Calculated properties

Q: What does DFT (PBE) give for HfZr7C6N2 (C2/m) (remark: doubtful: it includes the strain energy of another functional's geometry)?
A: The energy of mixing from HfZr7N8 and HfZr7C8 in the C2/m structure is -43.89 meV/atom.

Task: estimate the HSE06@PBE result for a (100)-oriented surface of stishovite (silicon dioxide) (10.5 Å film).
Answer: computed band gap 6.74 eV
In experiments on bulk SiO2 (P42/mnm), the optical gap is 8.75 eV (single crystal, 290 K, optical absorption threshold).

Q: What does DFT (PBEsol) give for TiNbRu4Al2 (R-3m)?
A: The elastic constant C33 is 384.5 GPa and the elastic constant C44 is 109.7 GPa.

Q: What does PBE+D3(BJ) give for a sheet of ZrTe2 (P-3m1) (2 layers)?
A: The cleavage energy is 0.61 J/m2.

Q: What does revPBE give for a (010)-oriented surface of potassium hydrogen sulfide (KHS) (P21/m) (12.2 Å film)?
A: The computed smallest direct gap is 3.301 eV.

Task: estimate the DFT (PBE) result for the (111) surface of cubic K2PtBr6 (Fm-3m) (18.3 Å film).
Answer: ionization potential 6.25 eV

Q: What does DFT (PBEsol) give for a (100)-oriented surface of MgNi2P (Pnma) (12.8 Å film)?
A: The surface energy is 1.64 J/m2.

Task: estimate the PBE+D3(BJ) result for TiBr2Cl2 (P2).
Answer: energy of mixing from TiCl4 and TiBr4 in the P2/c structure 2.240 meV/atom

Task: estimate the GFN1-xTB (tight binding) result for In4As3P (P-43m).
Answer: highest zone-centre vibration of the computed cell 319.6 cm⁻¹ and energy of mixing from InP and InAs in the F-43m structure -18.68 meV/atom

Task: estimate the r2SCAN meta-GGA result for a bismuth atom occupying a nickel lattice site in MnNiF4 (Cmmm) (1 in 4).
Answer: net spin moment of the cell 15 μB and largest spin moment on one atom 4.204 μB

Q: What does HSE06 hybrid DFT give for the (110) surface of rock-salt ScN (Fm-3m) (9.6 Å film)?
A: The electron affinity is 2.50 eV.

Q: What does DFT (PBE) give for a (110) film of RuNiAl2 (about 10 Å thick, with Si for the outermost Al)?
A: The density of states within about 0.2 eV of the Fermi level is 0.294 states/eV per atom.